1. K2InBiCl6 (R3), +2.25% shear strain between [11-20] and [0001]: GGA-PBEsol (remark: without LO-TO splitting) top zone-centre optical mode 238 cm^-1
2. triclinic IBrCl₂ (No. 2), at 2 GPa: DFT-LDA (remark: without LO-TO splitting) top zone-centre optical mode 299 cm^-1
3. In3N2As (P3m1): PET-OMAD-S (machine-learned potential) (remark: without LO-TO splitting) top zone-centre optical mode 524 cm^-1
4. rhombohedral PbSnSSe (No. 160), +0.8% uniaxial strain along [1-100]: r2SCAN meta-GGA (remark: doubtful: the cells may differ in a second way, such as a distortion that only some of them made, so their differences needn't come from the stated change; without LO-TO splitting) top zone-centre optical mode 231 cm^-1
5. rhombohedral RbBiOTe (No. 160): MACE-MPA-0 (machine-learned potential) (remark: without LO-TO splitting) top zone-centre optical mode 249 cm^-1
6. stannite Cu2HgGeS4 (I-42m), +1.12% shear strain between [001] and [110]: r2SCAN meta-GGA (remark: without LO-TO splitting) top zone-centre optical mode 373 cm^-1
7. orthorhombic Pt₅Tl (No. 65): PET-OMAD-S (machine-learned potential) (remark: without LO-TO splitting) top zone-centre optical mode 172 cm^-1
8. Rb2LaAgI6 (P-3m1), on the lattice of Cs2LaAgI6: r2SCAN meta-GGA (remark: without LO-TO splitting) top zone-centre optical mode 146 cm^-1
9. tetragonal Ru₂Ni (No. 139): GGA-PBEsol (remark: without LO-TO splitting) top zone-centre optical mode 256 cm^-1
10. rhombohedral ordered AlP₀.₅Sb₀.₅ (No. 160): MACE-MPA-0+D3(BJ) (machine-learned potential) (remark: without LO-TO splitting) top zone-centre optical mode 432 cm^-1
11. tetragonal LuHf₂NbO₈ (No. 82): GGA-PBEsol (remark: without LO-TO splitting) top zone-centre optical mode 773 cm^-1
12. LaCo2Ge2 (I4/mmm): rev-vdW-DF2 (remark: without LO-TO splitting) top zone-centre optical mode 279 cm^-1
13. orthorhombic TiNb₂Al₉ (No. 69), at 10 GPa: PET-OMat-S (machine-learned potential) (remark: without LO-TO splitting) top zone-centre optical mode 418 cm^-1
14. trigonal Al₅InAs₆ (No. 162), -3% uniaxial strain along [1-100], other dimensions held: GGA-PBEsol (remark: without LO-TO splitting) top zone-centre optical mode 328 cm^-1
15. orthorhombic InGa₂NAs₂ (No. 44): r2SCAN meta-GGA (remark: without LO-TO splitting) top zone-centre optical mode 443 cm^-1
16. wurtzite-stannite Cu₂CdSiSe₄, +3% uniaxial strain along [010], other dimensions held: SevenNet-l3i5 (machine-learned potential) (remark: without LO-TO splitting) top zone-centre optical mode 376 cm^-1
17. GeSi3 (I-42d), +1.5% uniaxial strain along [100]: MACE-MPA-0 (machine-learned potential) (remark: without LO-TO splitting) top zone-centre optical mode 395 cm^-1; vs measured: Si0.75Ge0.25 (diamond-type random alloy, Fd-3m): highest zone-centre phonon = 502 cm⁻¹ (film, 300 K, Raman scattering)
18. Zn2Ge2P3Sb (C2), -2.4% uniaxial strain along [010]: GGA-PBEsol (remark: without LO-TO splitting) top zone-centre optical mode 368 cm^-1
19. monoclinic CaAu₂SiSTe₃ (No. 8): HSE06 hybrid DFT (remark: without LO-TO splitting) top zone-centre optical mode 484 cm^-1
20. cubic MgZrNi₂ (No. 225), +1.5% shear strain between [001] and [110]: GGA-PBEsol (remark: without LO-TO splitting) top zone-centre optical mode 305 cm^-1
21. orthorhombic TaAlSi (No. 43): GGA-PBEsol (remark: without LO-TO splitting) top zone-centre optical mode 416 cm^-1
22. orthorhombic Ti₃Ge₂Si₄ (No. 21): GGA-PBEsol (remark: without LO-TO splitting) top zone-centre optical mode 379 cm^-1
23. triclinic NBrCl (No. 2), +0.8% biaxial strain in the (100) plane: HSE06+D3 (remark: without LO-TO splitting) top zone-centre optical mode 2549 cm^-1
24. trigonal BaMgPd₂Zn₂ (No. 164), +1% biaxial strain in the (11-20) plane, other dimensions held: PET-OMat-S (machine-learned potential) (remark: without LO-TO splitting) top zone-centre optical mode 220 cm^-1
25. rocksalt SrO, -1.6% uniaxial strain along [111]: GGA-PBEsol (remark: without LO-TO splitting) top zone-centre optical mode 211 cm^-1; vs measured: unstrained SrO (Fm-3m): highest zone-centre phonon = 227 cm⁻¹ (infrared dielectric response)
26. orthorhombic RbO₂Cl (No. 63), -1% biaxial strain in the (001) plane: r2SCAN+D4 (remark: without LO-TO splitting) top zone-centre optical mode 831 cm^-1
27. tetragonal ordered InAs₀.₈Sb₀.₂ (No. 82): PET-OMat-S (machine-learned potential) (remark: without LO-TO splitting) top zone-centre optical mode 205 cm^-1
28. MgScZn4 (Pmmm): r2SCAN meta-GGA (remark: without LO-TO splitting) top zone-centre optical mode 247 cm^-1
29. cubic Ba₂GaNbO₆ (No. 225), +1.5% biaxial strain in the (111) plane: GGA-PBEsol (remark: without LO-TO splitting) top zone-centre optical mode 743 cm^-1
30. rhombohedral CO₂ (No. 166), at 6 GPa: DFT-LDA (remark: without LO-TO splitting) top zone-centre optical mode 2354 cm^-1; vs measured: CO2 (alpha-CO2 (cubic), Pa-3): highest zone-centre phonon = 2344 cm⁻¹ (film, 65 K, infrared transmission spectroscopy)
31. PbAg2S2 (P-3m1), on the lattice of BaAg2S2: r2SCAN meta-GGA (remark: without LO-TO splitting) top zone-centre optical mode 225 cm^-1
32. tetragonal Pd₂CuZn (No. 99): PET-MAD-S 1.6 (machine-learned potential) (remark: doubtful: it relaxed to a cell whose proportions differ from the given one's by over 8%; without LO-TO splitting) top zone-centre optical mode 208 cm^-1